Computed values

We ran DFT-r2SCAN on RuNiSi4 (P4/mmm) (remark: without LO-TO splitting) and found that its highest phonon wavenumber at q = 0 (without LO–TO splitting) is 395 cm^-1.
When ScAl2N3 (I-4m2) (on the lattice of GaAl2N3) is calculated with DFT-PBEsol, the mean NN distance is 1.890 Å and the average of the 4 shortest interatomic distances from the Sc site is 2.014 Å.
When AuAg₃Mg₄ (#229) is calculated with PET-OMAD-S (machine-learned potential), the bulk elastic modulus is 72 GPa.
When InBr (indium(I) bromide) (#63) is calculated with DFT-PBEsol, the theoretical electronic band gap is 0.6 eV. As measured, it has a band gap of 2.13 eV (an indirect exciton gap, at 2 K, by wavelength-modulated absorption, on a single crystal).